Calculated properties

compound & space group & system & observed & functional & V/N [Å3/atom] \\
\hline
coesite (SiO2) & C2/c & [001] axis strained uniaxially by -2.4% & unstrained SiO2 (C2/c): volume = 12.71 Å³/atom (diffraction) & PET-MAD-S 1.6+D3(BJ) (machine-learned potential) & 11 \\